Ba<sub>3</sub>Cu<sub>2</sub>O<sub>6</sub> (I4/mmm); PBEsol; volume: 14.8 Å³/atom
ScGeTe<sub>4</sub> (Cmc2<sub>1</sub>); r2SCAN+rVV10; volume: 29.8 Å³/atom
α-quartz GeO<sub>2</sub>; MACE-MPA-0 (machine-learned potential); volume: 14.4 Å³/atom; vs expt.: volume 13.54 Å³/atom (298 K, diffraction)
CaNi2Cu4 (I4/mmm); r2SCAN; volume: 13.3 Å³/atom
Ca<sub>2</sub>PF (Pmmn); r2SCAN; volume: 21.3 Å³/atom
RhPd<sub>4</sub> (R-3m); PET-OMat-S (machine-learned potential); volume: 15.0 Å³/atom
PtAg<sub>2</sub> (P2/m); PBEsol; volume: 16.0 Å³/atom
TlHF<sub>2</sub> (C2/m); SevenNet-0 (machine-learned potential); volume: 20.0 Å³/atom
Ag<sub>4</sub>AuSnBi<sub>2</sub> (P-4m2); PBEsol; volume: 20.9 Å³/atom
Ir<sub>3</sub>ZnGa<sub>2</sub> (P4/mmm); PET-MAD-S 1.6 (machine-learned potential); volume: 13.7 Å³/atom
YScN<sub>2</sub> (Pmmm); PBEsol; volume: 12.8 Å³/atom
Ca<sub>5</sub>Zn<sub>4</sub>Ge (P4/mmm); PET-OMat-S (machine-learned potential); volume: 24.9 Å³/atom